orthorhombic Ba₂AlGe (Pmmn) by r2SCAN+rVV10 => formation energy -0.52 eV atom⁻¹
V Σ3(112) with B by VASP (PBEsol) => excess energy per unit grain boundary area -0.062 J m-2, average segregation energy -0.294 eV per solute, segregation energy E_seg of the most weakly bound solute atom -0.294 eV, GB expansion δz 0.410 Å
hexagonal BiTaBr₆ (P6̄m2), (112̄1) facet by optB86b-vdW => surface energy per unit area 0.05 J m-2
Sc3PtGa3Ge2 (P-62m) by r2SCAN => magnetization M 0.00 μ_B/atom
cubic SrAu (Pm3̄m) by PBE => D_calc 8.32 g/cm3, formation energy with respect to competing phases 56 meV/atom, cohesive energy 3.06 eV atom⁻¹, electronic density of states at the Fermi level N(E_F) 0.74 per eV per atom
monoclinic Ca₂SmNi₂ (C2/m), (0 0 1) facet by PET-MAD => machine learning force field (MLFF) energy of nondissociative N₂ adsorption at MLFF-relaxed geometries -1.77 eV
orthorhombic Ba₂AgGe₂ (Cmcm) by PBE => magnetization M 0.00 μ_B/atom
cubic Laves phase ZrMo₂ by PBE => V/N 18.4 A^3/atom; vs experiment: volume 18.20 Å³/atom (diffraction)
sodium-doped SnS with a dopant concentration of 10^16 cm⁻³, grown at 320 °C and anion share 1 by our DFT code (r2SCAN) (remark: an upper limit) => common logarithm of the compensating charge per cubic centimetre 12
defect chalcopyrite zinc aluminum selenide by a fit to the RPA's screening (on r2SCAN's bands) => range-separation parameter μ 1.20 Å⁻¹
tetragonal LuIrSi₃ (I4mm), interstitial H by r2SCAN => single-atom hydrogen binding energy in the host -0.74 eV, relaxation volume of one H interstitial 4.8 Å3, change in total magnetic moment of the cell on adding one H atom 0.00 μ_B
orthorhombic chromium(III) oxychloride (Pmmn), compare: mixture by PBEsol against the same mixture => formation energy with respect to competing phases (PBEsol) 44 meV/atom
tetragonal La₂TiN₂S₂ (I4/mmm), no spin by r2SCAN => formation energy -2.14 eV atom⁻¹
orthorhombic thallium oxyfluoride (Pmmn) by r2SCAN+rVV10 => formation energy -1.37 eV atom⁻¹
tetragonal Cs₂HgF₄ (I4/mmm) by r2SCAN => magnetization M 0.00 μ_B/atom
trigonal Hg₂Zr₅N₄ (P3̄m1) by r2SCAN => ⟨γ⟩_Wulff 1.16 J m-2, percentage of total facet area from the dominant form in the equilibrium morphology 64 %, ECS flatness 1.57, equilibrium crystal shape (ECS) elongation 1, nanoparticle formation energy (size 5 nm) -1.304 eV atom⁻¹
Ac3PtGe2 (Pnma), (100) surface by r2SCAN => surface energy per unit area 0.86 J m-2
trigonal CaZn₂As₂ (P3̄m1) by r2SCAN => calculated E_gap 0.87 eV
As in Ga30In6N36 by HSE06 momentum matrix elements and transition energies => radiative capture coefficient for electrons 3.00 10⁻¹³ cm³/s
BiBO3 (Cc) by HSE06 => calculated minimum direct energy gap 4.88 eV
Pt/3-layer ZnS/Si(110) heterostructure by our DFT code (PBE) => n-type Schottky barrier height 0.863 eV, log₁₀(midgap DOS) 13.07 per eV and cm², work of separation W_sep 0.930 J m-2
orthorhombic BaAgScTe₃ (Pnma) by r2SCAN+rVV10 => formation energy -1.37 eV atom⁻¹
α-Ga2O3 (R-3c) by r2SCAN => magnetization M 0.00 μ_B/atom
TlLaOF2 (P4/nmm) by vdW-DF-cx => formation energy -3.04 eV atom⁻¹